Q: What does r²SCAN give for tetragonal Ti₂WNi [P4/mmm, no. 123]?
A: The lowest optical phonon at the zone centre (negative if imaginary) is 149.1 cm⁻¹.

Measurements on BaAu2P4 (Fddd) find a volume of 22.54 Å³/atom (293 K, diffraction).
Q: What does PBEsol give for BaAu2P4 [Fddd]?
A: The volume is 21.9 Å³/atom.

Task: estimate the HSE06 result for tetragonal TaSiAs [P4/nmm, no. 129] (remark: doubtful: it includes the strain energy of another functional's geometry).
Answer: energy of formation -0.62 eV/atom

When Ba2SiO4 (orthorhombic, Pnma) is measured, the formation enthalpy is -2272.3 kJ/mol (298 K).
Task: estimate the rMS-RPBEl result for tetragonal barium orthosilicate (Ba₂SiO₄) [I4/mmm, no. 139].
Answer: energy of formation -2.53 eV/atom

Q: What does mBEEF give for Al2TeSe [R3m]?
A: The hole mass (harmonic mean over directions) is 0.477 m_e.

Task: estimate the r2SCAN+D3(BJ) result for trigonal TaV₂S₅Se [P3m1, no. 156] (remark: doubtful).
Answer: volume 18.5 Å³/atom

Task: estimate the r²SCAN result for tetragonal CaRu₂GeAs [I4mm, no. 107].
Answer: energy of formation -0.67 eV/atom

Q: What does mTASK give for tetragonal oxygen (O) [P4₂/mnm, no. 136] (at 1.5 GPa)?
A: The net moment is 1.00 μB/atom.

Task: estimate the PET-OMat-S (machine-learned potential) result for Ta2NbW3C3 [P3m1].
Answer: energy of formation -0.34 eV/atom

Q: What does r²SCAN give for rock-salt SnSb [Fm-3m] (remark: doubtful)?
A: The shear modulus (Hill average) is 37.30 GPa, the Young's modulus (Hill average) is 92.28 GPa, the elastic constant C11 is 150.1 GPa, the elastic constant C12 is 12.62 GPa, the elastic constant C44 is 24.16 GPa and the Poisson's ratio (Hill average) is 0.237.

Task: estimate the PBEsol result for TiNbRu4Al2 [P4/mmm].
Answer: phonon-limited resistivity at 300 K 19.2 μΩ cm

Q: What does r2SCAN+rVV10 give for trigonal InGa₅Bi₆ [P3m1, no. 156]?
A: The volume is 32.6 Å³/atom.

Task: estimate the HSE06 result for tetragonal RuRh₂Pd [P4/mmm, no. 123].
Answer: density of states within about 0.2 eV of the Fermi level 0.812 states/eV per atom and mean Fermi velocity 6.079 10⁵ m/s

As measured, GaNbO4 (C2) has a volume of 12.59 Å³/atom (diffraction).
Task: estimate the HSE06 result for tetragonal gallium niobate (GaNbO₄) [I4̄m2, no. 119].
Answer: volume 12.1 Å³/atom

Task: estimate the PBEsol result for rhombohedral Zr₂Ir₃In₂ [R3̄m, no. 166] (remark: without LO-TO splitting).
Answer: top optical phonon 209 cm-1

Task: estimate the PBEsol result for tetragonal VMnAl [I4mm, no. 107].
Answer: elastic Debye temperature 584.2 K